At the PET-OMat-S (machine-learned potential) level, LuScAuGa (space group F-43m) shows an arithmetic mean of the Voigt and Reuss shear moduli of 27.99 GPa, a polycrystalline Young's modulus (Hill) of 75.59 GPa, an elastic stiffness constant C11 of 109.1 GPa, an elastic stiffness constant C12 of 71.79 GPa, an elastic stiffness constant C44 of 36.72 GPa and a Poisson's ratio (Voigt–Reuss–Hill average) of 0.350.
When Mo0.5W0.5S2 (alloy, P63/mmc) is measured, the smallest direct gap is 1.86 eV (300 K, A exciton transition energy, exciton binding not added). At the r2SCAN+rVV10 level, WMoS4 (space group P-6m2) shows a theoretical minimum vertical band gap of 1.574 eV.
According to vdW-DF-cx, BiSbSe3 (space group R3m) has an atomic volume of 26.7 A^3/atom.
At the DFT-LDA level, ScYO3 (space group R-3) shows an atomic volume of 12.5 A^3/atom.
According to PBE+D3, Mg2CdZnO4 (space group I4/mmm) (remark: doubtful: it includes the strain energy of another functional's geometry) has a total energy with respect to the P4mm configuration with 29% unlike-atom pairs of 14.28 meV/atom.
According to DFT (PBE), hexagonal Mg2Ni ((11-20) biaxial strain, ε = +2.4%) has a density of electronic states g(E) within roughly 0.4 eV on either side of the Fermi level of 0.543 states/eV per atom, an elastic strain energy of 7.590 meV/atom and a mean biaxial stress (tension positive) of 2.787 GPa.
At the PET-OMat-S+D3(BJ) (machine-learned potential) level, In3As2Sb (space group P1) shows an atomic volume of 30.7 A^3/atom.
At the DFT (PBE) level, LaScSi2O7 (space group C2) (constrained to the LuScSi2O7 lattice) shows a theoretical E_gap of 4.97 eV.
At the Stillinger-Weber (force field) level, Cd2ZnSe3 (space group I-4m2) ((001) biaxial strain, ε = +1%) shows an atomic volume of 26.2 A^3/atom.
As measured, Ag3In (Pm-3m) has a volume of 17.79 Å³/atom (diffraction). According to rVV10, L12 Ag3In has an atomic volume of 19.4 A^3/atom.
At the r2SCAN meta-GGA level, In5Ga3Se8 (space group P3m1) (sheared by +3.6% between the [0001] and [1-100] axes) shows a theoretical minimum vertical band gap of 0.784 eV.
At the DFT (PBEsol) level, Cu2BiS3 (space group P2_1/c) (+1.5% uniaxial deformation along [100]) shows a lattice constant a of 6.915 angstrom, a b lattice parameter of 6.546 angstrom, a lattice constant c of 12.86 angstrom, a density ρ of 5.674 g/cm³, a mean nearest-neighbor separation of 2.262 angstrom and a shortest S–neighbor distance in the first coordination shell of 2.119 angstrom.
At the PBE+U level, NaAgFeO2 (space group Cmc2_1) shows a net magnetic moment μ of 0.80 μB/atom.
At the DFT (PBE) level, ScAlN2 (space group P4/mmm) ((110) biaxial strain, ε = +2%) shows a lattice strain Δd/d_0 of the (110) planes of -1.237 %.
According to DFT (PBEsol), CdMnSe2 (space group Pm) (+1% biaxial strain in the (100) plane) has a theoretical E_gap of 0.80 eV.
At the MACE-MPA-0 (machine-learned potential) level, Pt6PbSb (space group P4/mmm) shows an elastic stiffness constant C44 of 26.50 GPa.